muriate of potash (KCl), (001) in-plane biaxial strain of -1.2% by PBE0@PBE => theoretical E_gap 7.16 eV [measured: unstrained KCl (rock-salt, Fm-3m): band gap = 8.5 eV (approximate)]
Re₄S₅SeTe₂ in #156, at 2 GPa by DFT (LDA) => theoretical E_gap 0.00 eV
In3AsSb2 in I-4m2 by WC => theoretical E_gap 0.00 eV
Pb2SSe in P4/mmm, -1% uniaxial strain along [001] by LAK => theoretical E_gap 1.05 eV [measured: unstrained PbS0.5Se0.5 (alloy, Fm-3m): band gap = 0.33 eV (300 K)]
Hf3TiW8 in R3m, +1.6% uniaxial strain along [0001] by DFT-PBE => theoretical E_gap 0.00 eV
TlSe in Fm-3m by DFT (LDA) => theoretical E_gap 0.00 eV [measured: TlSe (I4/mcm): band gap = 0.74 eV]
cadmium diphosphide (CdP₂) in #98, using the CdAs₂ cell parameters by rSCAN => theoretical E_gap 0.57 eV [measured: unstrained CdP2 (P43212): band gap = 2.06 eV (single crystal, 300 K)]
ZrSb2O in Cmmm by DFT-PBEsol => theoretical E_gap 0.00 eV
HfTaSi2O8 in C2/m, -0.75% biaxial strain in the (100) plane by DFT-r2SCAN => theoretical E_gap 0.00 eV
Al₃SbAs₂ in #156 by DFT-r2SCAN => theoretical E_gap 1.07 eV
ordered Na₀.₅Li₀.₅Se in #156 by DFT-r2SCAN => theoretical E_gap 0.71 eV
Li2CdSiO4 in C2/m, +2.4% biaxial strain in the (001) plane by GLLB-SC => theoretical E_gap 4.70 eV
Tl₆AsSbO₆ in #8 by HSE06@PBE => theoretical E_gap 2.00 eV
sodium tetrathioarsenate (Na₃AsS₄) in #114, (100) in-plane biaxial strain of +2.4% by HSE06@PBE => theoretical E_gap 2.58 eV
galena (lead sulphide), initial structure: rock salt by GW (G0W0@PBE) => theoretical E_gap 0.62 eV [measured: band gap = 0.41 eV (direct)]
sodium indate (NaInO₂) in #166 by DFT (LDA) => theoretical E_gap 0.89 eV [measured: NaInO2 (layered structure): band gap = 3.9 eV]
V6Cu2CO in P4/mmm, -1.5% biaxial strain in the (001) plane by DFT-PBE => theoretical E_gap 0.00 eV
ordered In₀.₂₅Ga₀.₇₅Te in #156, under uniaxial strain of -2% in the [11̄00] direction by DFT (LDA) (remark: doubtful: the gap is so narrow that the bands may be crossed or inverted) => theoretical E_gap 0.11 eV
Tl₂BiSbS₄ in #12 by DFT-PBEsol => theoretical E_gap 0.00 eV
WMoO6 in P21/m, +2% biaxial strain in the (001) plane by PBE0@PBE => theoretical E_gap 3.71 eV
Sb2Te3 in R-3m by r²SCAN+rVV10 => theoretical E_gap 0.30 eV [measured: band gap = 0.3 eV (tetradymite, 298 K)]
Co2Ni3Si10 in I4/mmm, -4.5% biaxial strain in the (001) plane by DFT-PBEsol => theoretical E_gap 0.00 eV
NiTeSe in #156, [0001] axis strained by +2%, remaining dimensions unchanged by WC => theoretical E_gap 0.00 eV
SrCaZr₂O₆ in #44 by revPBE => theoretical E_gap 3.65 eV